Calculated properties

| Compound | Space group | System | observed | Theory | Remark | Result |
|---|---|---|---|---|---|---|
| trigonal CaCu2Se2 | P-3m1 | - | - | GGA-PBEsol | doubtful | static dielectric constant 15.2 |
| Heusler FeCo2Ge | - | - | - | HSE | without LO-TO splitting | highest zone-center phonon frequency 253 cm-1 |
| orthorhombic Na2HgBi | Cmcm | - | - | BEEF-vdW | doubtful: it relaxed to a cell whose proportions differ from the given one's by over 8% | formation energy -0.21 eV/atom |
| AgCd2AlTe4 | I-42m | at 1.5 GPa | - | r2SCAN+rVV10 | - | volume 31.4 Å³/atom |
| trigonal ordered Mg0.25Zn0.75S0.75Te0.25 | P3m1 | - | - | PET-OMAD-S+D3(BJ) (machine-learned potential) | - | volume 21.3 Å³/atom |
| tetragonal In3P2Sb | I-4m2 | at 3 GPa | - | r²SCAN | - | lowest optical phonon at the zone centre (negative if imaginary) 42.29 cm⁻¹; mean lattice thermal conductivity at 300 K 14.05 W/(m K); lattice thermal conductivity across the c axis at 300 K 16.46 W/(m K); mean lattice thermal conductivity at 300 K with a single isotope of each element 14.11 W/(m K) |
| tetragonal AgCuZnSiSe4 | I-4 | - | - | r²SCAN | - | mean electron effective mass 0.13 m_e |
| rhombohedral RbZn2BO3Cl2 | R32 | at 6 GPa | RbZn2BO3Cl2 (R32) at ambient pressure: optical gap 6.26 eV (UV absorption) | PBEsol+D3(BJ) | - | calculated band gap 3.95 eV |
| Na4AuBr3 | Cmmm | - | - | r²SCAN | - | formation energy -1.45 eV/atom |
| GaInSSe | R3m | - | - | PET-OMat-S (machine-learned potential) | - | bulk modulus 23 GPa |
| WMo6 | R-3m | - | - | r2SCAN+D3(BJ) | - | volume 15.5 Å³/atom |
| orthorhombic Li2O | Pnma | +1.2% biaxial strain in the (001) plane | unstrained Li2O (Fm-3m): band gap 8.0 eV (single crystal) | PBE0 | - | calculated band gap 8.09 eV |